Within r²SCAN+rVV10, Al3LiNaSbTe4 in Imm2 is found to have a mass density of 3.96 g cm⁻³, an energy relative to the most stable decomposition products of 37 meV atom⁻¹ and a cohesive energy of the solid of 3.35 eV atom⁻¹. Within r²SCAN+rVV10, Cd2Sr2As2S in R-3m is found to have a mass density of 5.31 g cm⁻³, an energy relative to the most stable decomposition products of 10 meV atom⁻¹ and a cohesive energy of the solid of 3.51 eV atom⁻¹. Within r²SCAN+U+rVV10, the (010) surface of Li2V4O11 in C2/m is found to have a surface energy per unit area of 0.37 J m-2. Within PBEsol, TaLiO2 in R3m is found to have a volume per atom of 9.5 Å³/atom. Within r²SCANh, TiAl3N4 in Pmn21 is found to have an enthalpy of formation of -1.52 eV atom⁻¹. Within HSE06, Cu2ThP2 in P-3m1 is found to have a theoretical energy band gap of 0.38 eV. delta-bismuth triborate was studied in r²SCAN, where its bulk modulus K equals 148 GPa. Measurements on BiB3O6 (C2) find a bulk modulus of 38 GPa (high-pressure powder XRD). CdNi in Cmcm (face: (0 1 0)) was studied in r²SCAN (remark: on (010)), where its r2SCAN-calculated potential of zero charge (PZC) equals -0.54 V and its double layer capacitance per unit area, C_dl, from r²SCAN equals 17.4 μF/cm². Within r²SCAN+rVV10, In15EuTe7Se16I in P1 is found to have a volume per atom of 34.1 Å³/atom. Within r²SCAN, for its lowest face, Zr3Sc4RbN8 in R-3m is found to have a WF of 2.29 eV. Be12MgC5N2 in R-3m was studied in r²SCAN+rVV10, where its enthalpy of formation equals -0.53 eV atom⁻¹. A (01-11)-oriented surface of Pd5B2 in P-3m1 was studied in r²SCAN, where its surface energy per unit area equals 1.31 J m-2. A neutral vacant Al site in Ti8Al2N7 in R-3m (under aluminum-rich conditions) was studied in r²SCAN, where its formation energy equals 2.21 eV. Within DD-r²SCANH with spin-orbit coupling, Te16O33 in P1 is found to have a theoretical energy band gap of 4.77 eV. Ho2OCl3 in C2/m was studied in a search for surface states (r²SCAN+rVV10) (remark: 4f levels left out), where its theoretical extent of unoccupied surface states into the band gap equals 0.00 eV, its theoretical energy by which filled surface states extend into the bandgap equals 0.01 eV and its theoretical total in-gap energy width of surface states equals 0.01 eV. Be3CaO4 in Ama2 was studied in r²SCAN, where its volume per atom equals 9.6 Å³/atom.